Calculated properties

CaBi2O6 (space group P-31m)
functional: r2SCAN
ε(0): 11.2

Sn7C3 (space group Imm2)
functional: PBEsol
volume: 22.1 A^3/atom

Na2Ag2ThS4 (space group C2/m)
functional: r²SCAN+D4
average electronic part of the relative permittivity: 5.236
n_avg (long-wavelength limit, mean over directions): 2.288

SnSi3Ge4 (space group P-43m)
functional: LDA
volume: 22.7 A^3/atom

zinc-blende GaN (space group F-43m), +1.2% shear strain between [110] and [001]
functional: r2SCAN
strain energy Es: 0.864 meV/atom
τ: 1.955 GPa

Lu10PN (space group P2/m)
functional: r2SCAN
volume: 25.8 A^3/atom

HfTiIr2 (space group Imma)
functional: vdW-DF
theoretical band gap: 0.00 eV

β′-MoO3
functional: PBE0+SOC
theoretical band gap: 3.56 eV
measured: MoO3 (orthorhombic alpha-MoO3, Pnma): band gap 3.2 eV

ScAg3As2O8 (space group C2/m), +3% uniaxial strain along [010]
functional: TM
theoretical band gap: 0.91 eV

VPd3Cu2 (space group P4/mmm)
functional: WC
DOS within ~0.2 eV of EF: 0.792 states/eV per atom

Ag4Au2TaNbS8 (space group P-4m2), -1% biaxial strain in the (001) plane
functional: r²SCAN+SOC
volume: 26.7 A^3/atom

Sc2ZrGaC (space group P4/mmm)
functional: r2SCAN
density: 4.891 g/cm3
mean nearest-neighbor separation: 2.413 Å
lattice parameter along the a axis: 4.442 Å
unit cell dimension c: 4.523 Å
average distance from the C site to its 6 nearest neighbors: 2.234 Å

Al4PAs3 (space group P-4m2), +3% biaxial strain in the (001) plane, other dimensions held
functional: PET-MAD-S 1.6+D3(BJ) (machine-learned potential)
strain energy Es: 19.03 meV/atom
average in-plane stress (tensile positive): 4.366 GPa

HfZrPtS6 (space group Cm), keeping the HfZrPtSe6 lattice
functional: r²SCAN+rVV10
theoretical band gap: 1.43 eV

MgCdInBi (space group Pmmm)
functional: PBEsol
remark: doubtful
Mg2InBi–Cd2InBi mixing energy (P4/mmm endmembers as reference): -15.72 meV/atom

Mo3Rh (space group P63/mmc), keeping the Ru3Rh lattice
functional: PBEsol
DOS within ~0.2 eV of EF: 1.173 states/eV per atom

La3In2 (space group Immm), -3.6% biaxial strain parallel to (010)
functional: PBEsol
DOS within ~0.2 eV of EF: 0.866 states/eV per atom
strain energy Es: 17.66 meV/atom
average in-plane stress (tensile positive): -2.683 GPa

Ta2VSi6 (space group C222)
functional: r2SCAN
DOS within ~0.2 eV of EF: 0.360 states/eV per atom

MgZnSe2 (space group R-3m), -2.4% biaxial strain in the (10-10) plane
functional: r2SCAN
strain energy Es: 10.47 meV/atom
average in-plane stress (tensile positive): -3.713 GPa

4H-ZnS (space group P63mc)
functional: r2SCAN
theoretical lowest direct bandgap: 2.758 eV
measured: band gap 3.85 eV (4H)

NaCaP (space group F-43m)
functional: PBEsol
volume: 25.2 A^3/atom

Se (space group C2)
functional: PBEsol
GH: 19.78 GPa
E_VRH: 48.39 GPa
largest normal-mode wavenumber at the simulation cell's Brillouin-zone center: 218.7 cm⁻¹
Poisson's ratio (Voigt–Reuss–Hill average): 0.223
longitudinal wave velocity of the polycrystalline aggregate: 3.190 km/s
transverse acoustic velocity vT in polycrystalline form: 1.905 km/s
measured: Se (amorphous): shear modulus 3.76 GPa (ultrasonic sound velocity), Young's modulus 10.3 GPa (293 K), Poisson's ratio 0.315 (ultrasonic sound velocity), longitudinal speed of sound 1.84 km/s (ultrasonic), transverse speed of sound 0.96 km/s (290 K)

YRhCuZn (space group F-43m)
functional: PBEsol
ΔEf: -0.33 eV atom⁻¹

Ta2MoPd (space group P4/mmm)
functional: PBEsol+DMFT
highest long-lived on-site d-electron moment in the paramagnetic (PM) phase: 0.043 μB
instantaneous d-shell moment (maximum over sites): 1.671 μB
quasiparticle mass renormalisation: 1.020

ZrGe (space group Cmcm)
functional: r2SCAN
DOS within ~0.2 eV of EF: 0.334 states/eV per atom
⟨vF⟩: 4.314 10⁵ m/s
GH: 70.40 GPa
E_VRH: 179.0 GPa
Poisson's ratio (Voigt–Reuss–Hill average): 0.271
longitudinal wave velocity of the polycrystalline aggregate: 5.562 km/s

GaAl2BP4 (space group Pmm2), 3 GPa
functional: PBEsol
theoretical lowest direct bandgap: 0.711 eV

Zr8Pt2CuNi (space group I4/mmm)
functional: HSE06
volume: 19.5 A^3/atom

Pb3GeSe8 (space group P2/m)
functional: HSE06
theoretical band gap: 0.00 eV

Sc2GeS (space group R-3m), keeping the Sc2SiS lattice
functional: HSE06
DOS within ~0.2 eV of EF: 0.180 states/eV per atom
⟨vF⟩: 6.344 10⁵ m/s

Au2MgZnAs2 (space group P-4m2)
functional: PET-OMat-S (machine-learned potential)
remark: doubtful: it relaxed to a cell whose proportions differ from the given one's by over 8%
ΔEf: -0.12 eV atom⁻¹

LuNi4Al (space group F-43m)
functional: r2SCAN
DOS within ~0.2 eV of EF: 0.737 states/eV per atom
intraband plasma frequency ωp (isotropic average): 3.821 eV
orientationally averaged ρλ figure of merit: 10.53 10⁻¹⁶ Ω m²

YScIrZn (space group F-43m)
functional: LDA
theoretical band gap: 0.00 eV